When tetragonal PbSi7 (I-42m, tetragonal) is calculated with PBE, the B_0 is 75 GPa.

When trigonal S (P3121, trigonal) is calculated with RPBE (remark: doubtful: it relaxed to a cell whose proportions differ from the given one's by over 8%), the B_0 is 9 GPa. In experiments on S (orthorhombic, Fddd), the bulk modulus is 7.7 GPa.

When cubic AlP (F-43m, cubic) (in the unit cell of AlAs) is calculated with LDA, the B_0 is 55 GPa. Measurements on unstrained AlP (F-43m) find a bulk modulus of 95 GPa.

When orthorhombic ordered In0.75Ga0.25 (Cmmm, orthorhombic) is calculated with PET-OMat-S (machine-learned potential), the B_0 is 36 GPa.

When cubic TiAs (Fm-3m, cubic) is calculated with PET-MAD-S 1.6 (machine-learned potential), the B_0 is 110 GPa.

When tetragonal CuAl2 (I4/mmm, tetragonal) is calculated with PBEsol, the B_0 is 104 GPa. Measurements on CuAl2 (I4/mcm) find a bulk modulus of 113.4 GPa (4.2 K, ultrasonic pulse-echo).

When bcc Fe (Im-3m) is calculated with LDA, the B_0 is 241 GPa. As measured, it has a bulk modulus of 168 GPa.

When AlN is calculated with MACE-MPA-0 (machine-learned potential), the B_0 is 176 GPa. In the lab, it shows a bulk modulus of 210 GPa (wurtzite, 300 K, adiabatic, derived from single-crystal stiffnesses).

When tetragonal NbTiO4 (P4/mmm, tetragonal) is calculated with MACE-MPA-0 (machine-learned potential), the B_0 is 240 GPa.

We ran GFN1-xTB (tight binding) on Al5P4As (R3m) and found that its B_0 is 69 GPa.

When monoclinic Pd2AuAg (C2/m, monoclinic) is calculated with EAM (force field), the B_0 is 163 GPa.

We ran rigid-ion Morse (force field) on monoclinic TiSiO4 (C2, monoclinic) and found that its B_0 is 22 GPa.

When cubic Ba2OsInO6 (Fm-3m, cubic) is calculated with MACE-MPA-0 (machine-learned potential) (remark: not the ground state), the B_0 is 132 GPa.

We ran MACE-MPA-0 (machine-learned potential) on monoclinic NbMo7 (C2/m, monoclinic) and found that its B_0 is 303 GPa.

We ran PBE on trigonal ordered Sn0.25Si0.75 (P3m1, trigonal) and found that its B_0 is 68 GPa.

We ran MACE-MPA-0 (machine-learned potential) on orthorhombic BaGa2Al2 (Imm2, orthorhombic) and found that its B_0 is 50 GPa.

When Ba2ZrSnO6 (P4/mmm) is calculated with rigid-ion Morse (force field), the B_0 is 167 GPa.

We ran LDA on hexagonal YTe (P-6m2, hexagonal) and found that its B_0 is 72 GPa. As measured, YTe (phase not stated) has a bulk modulus of 67 GPa.

We ran PBE on monoclinic ordered InP0.5As0.5 (C2, monoclinic) and found that its B_0 is 54 GPa.

When orthorhombic Re3Ru5 (Pmm2, orthorhombic) is calculated with MACE-MPA-0 (machine-learned potential), the B_0 is 358 GPa.

We ran PBE on tetragonal Cs2PbSnCl6 (P4/mmm, tetragonal) and found that its B_0 is 22 GPa.

When orthorhombic CoAg (Cmmm, orthorhombic) is calculated with SevenNet-l3i5 (machine-learned potential), the B_0 is 140 GPa.

We ran PET-OMat-S (machine-learned potential) on cubic LiIrAl2 (Fm-3m, cubic) (in the unit cell of LiIrGa2) and found that its B_0 is 119 GPa.

When hexagonal Mn3Ni3SbP2 (P-6, hexagonal) is calculated with SevenNet-l3i5 (machine-learned potential), the B_0 is 150 GPa.